Sr₂Au₂SSeF₂ [P4mm, no. 99]
functional: SevenNet-l3i5 (machine-learned potential)
remark: without LO-TO splitting
highest zone-center phonon: 282 cm⁻¹

intermetallic ScNb₂Zn₆ [P6/mmm, no. 191]
functional: PET-OMat-S (machine-learned potential)
shear modulus (Hill average): 59.62 GPa
Young's modulus (Hill average): 151.2 GPa
elastic constant C11: 206.8 GPa
elastic constant C12: 52.79 GPa
elastic constant C13: 82.42 GPa
elastic constant C33: 135.6 GPa

MgHgS2 [R3m], on the lattice of MgCdS2
functional: r²SCAN
theoretical smallest direct gap: 1.160 eV

Sc₄Bi₃SbSe₄ [I4mm, no. 107]
functional: GGA-PBEsol
longitudinal speed of sound in a polycrystal: 3.786 km/s
transverse speed of sound in a polycrystal: 2.205 km/s
elastic Debye temperature: 251.9 K

MgYZnGa [F-43m], on the lattice of MgYAuGa
functional: r²SCAN+D3(BJ)
density of states within about 0.2 eV of the Fermi level: 0.231 states/eV per atom
mean Fermi velocity: 6.339 10⁵ m/s
Drude plasma energy (mean over directions): 4.371 eV
resistivity times mean free path, ρλ (mean over directions): 21.50 10⁻¹⁶ Ω m²

indium niobate (InNbO₄) [Pnc2, no. 30], (001) plane strained biaxially by -1.2%
functional: PET-OMat-S (machine-learned potential)
volume: 13 Å³ per atom
experimental value: unstrained InNbO4 (P2/c): volume 11.96 Å³/atom (diffraction)

RbBaSb (rubidium barium antimonide) [P4/nmm, no. 129]
functional: PET-OMat-S+D3(BJ) (machine-learned potential)
remark: without LO-TO splitting
highest zone-center phonon: 104 cm⁻¹

intermetallic BaSr₂Zn [P4/mmm, no. 123]
functional: r²SCAN
formation energy: -0.1 eV per atom

intermetallic CdCuAg₄ [C2/m, no. 12]
functional: PET-MAD-S 1.6 (machine-learned potential)
lowest optical phonon at the zone centre (negative if imaginary): 53.73 cm⁻¹

SnTaNbSO₅ [Cm, no. 8]
functional: SevenNet-0 (machine-learned potential)
highest zone-centre vibration of the computed cell: 770.6 cm⁻¹

Sr₂MnTeO₆ [Fm3̄m, no. 225]
functional: HSE12s
remark: not the ground state; doubtful
hole mass (harmonic mean over directions): 0.682 m_e

intermetallic Sc₃Ag₂Zn [P4/mmm, no. 123]
functional: GGA-PBEsol
density: 6.096 g/cm³
mean distance to the nearest neighbour: 2.894 Å
lattice constant a: 3.350 Å
lattice constant c: 10.10 Å
mean distance from the Ag site to its 8 nearest neighbours: 2.927 Å

WSi (tungsten silicide) [P2₁3, no. 198], in the unit cell of CrSi
functional: HSE12s
lowest optical phonon at the zone centre (negative if imaginary): 131.4 cm⁻¹

Rh₂NiInB (rhodium nickel indium boride) [P4/mmm, no. 123]
functional: OFR2
volume: 13 Å³ per atom

VPbO₂ (vanadium lead oxide) [R3̄m, no. 166]
functional: MS-B86bl
magnetic moment: 0.5 μB per atom

La₂ZnSi (lanthanum zinc silicide) [Fm3̄m, no. 225]
functional: HSE
remark: doubtful: it includes the strain energy of another functional's geometry
formation energy: -0.5 eV per atom

ScCu₂AlO₄ (scandium copper aluminum oxide) [P3̄m1, no. 164]
functional: r²SCAN
remark: without LO-TO splitting
highest zone-center phonon: 771 cm⁻¹

Y2Sc2Se3S [Pm], -3% biaxial strain in the (001) plane
functional: HSE
density of states within about 0.2 eV of the Fermi level: 0.166 states/eV per atom
energy relative to the unstrained cell: 18.46 meV/atom
mean in-plane stress, positive in tension: -4.749 GPa

WReS₄ (tungsten rhenium sulfide) [P6̄m2, no. 187]
functional: RPA@r²SCAN
formation energy: -0.7 eV per atom

Sc6AlGaN2 [Fm-3m]
functional: PET-OMat-S (machine-learned potential)
formation energy: -1.1 eV per atom

TlAgS (thallium silver sulfide) [P6̄m2, no. 187]
functional: GGA-PBEsol
formation energy: -0.2 eV per atom
experimental value: TlAgS (Pnma): formation enthalpy -72.91 kJ/mol (298 K, EMF)

YFeAl2 [Cmcm]
functional: HSE12s
remark: doubtful: the cell isn't fully relaxed
density of states within about 0.2 eV of the Fermi level: 0.449 states/eV per atom
spin polarisation near the Fermi level: -38.03 %
largest spin moment on one atom: 3.443 μB

Cd3Zn2S4Se [R3m]
functional: BEEF-vdW
hole mass (harmonic mean over directions): 0.379 m_e

Hg3Zn2Te5 [I-4m2], -2.4% uniaxial strain along [001]
functional: LDA
energy relative to the unstrained cell: 1.640 meV/atom
uniaxial stress, positive in tension: -0.685 GPa

In₄N₃Sb [Pmm2, no. 25]
functional: HSE
formation energy: 0.2 eV per atom

V3GaC2 [P63/mmc]
functional: GGA-PBEsol
density of states within about 0.4 eV of the Fermi level: 0.525 states/eV per atom
shear modulus (Hill average): 156.0 GPa
Young's modulus (Hill average): 378.3 GPa
elastic constant C11: 425.4 GPa
elastic constant C12: 99.16 GPa
elastic constant C13: 136.1 GPa

intermetallic HfCo₂Cu [P4/mmm, no. 123]
functional: rVV10
density of states within about 0.2 eV of the Fermi level: 0.861 states/eV per atom
mean Fermi velocity: 1.993 10⁵ m/s
spin polarisation near the Fermi level: -76.48 %
largest spin moment on one atom: 0.454 μB

BaCaSb (barium calcium antimonide) [P4/nmm, no. 129]
functional: HSE
volume: 37 Å³ per atom

In7AlSb8 [F-43m]
functional: GGA-PBEsol
lowest optical phonon at the zone centre (negative if imaginary): 31.16 cm⁻¹
mean lattice thermal conductivity at 300 K: 9.096 W/(m K)
mean lattice thermal conductivity at 300 K with a single isotope of each element: 9.137 W/(m K)

Co2N [Pnnm], +0.8% biaxial strain in the (001) plane
functional: GGA-PBEsol
remark: without LO-TO splitting
highest zone-center phonon: 621 cm⁻¹

Pb₂BiInS₅ (lead bismuth indium sulfide) [Cmc2₁, no. 36], in the unit cell of Ba₂BiInS₅
functional: r²SCAN
lowest optical phonon at the zone centre (negative if imaginary): -35.19 cm⁻¹

intermetallic TaNiGa [P6̄2m, no. 189]
functional: MS-B86bl
density of states within about 0.2 eV of the Fermi level: 0.442 states/eV per atom